cubic Cs2Mg2W3O12 (space group P213, no. 198) was studied in r2SCAN, where its average volume per atom equals 17 A^3/atom. When it is measured, the volume is 16.94 Å³/atom (296 K, diffraction). CaScGe2 (space group P21/m) was studied in PBEsol, where its average volume per atom equals 21 A^3/atom. Within r2SCAN, orthorhombic TlCu4Ga3Cl16 (space group C222, no. 21) is found to have an average volume per atom of 26 A^3/atom. Within PBE, tetragonal Y2Fe (space group I4/mcm, no. 140) (NM calculation) is found to have an average volume per atom of 23 A^3/atom.